{"compound": "C2K2Pd", "space_group": "P-3m1, #164", "method": "PET-OMAD-S (machine-learned potential)", "volume per atom [Å³/atom]": 23.4}
{"compound": "ordered Sn0.375Ge0.625", "space_group": "P-43m, #215", "method": "PBEsol", "volume per atom [Å³/atom]": 27.1}
{"compound": "TaTiNbN3", "space_group": "I4mm", "method": "PBEsol", "volume per atom [Å³/atom]": 10.1}
{"compound": "rutile O2Sn", "system": "relaxed from the rutile structure", "method": "rigid-ion Morse (force field)", "volume per atom [Å³/atom]": 12.0, "experimental value": "volume 11.92 Å³/atom (diffraction)"}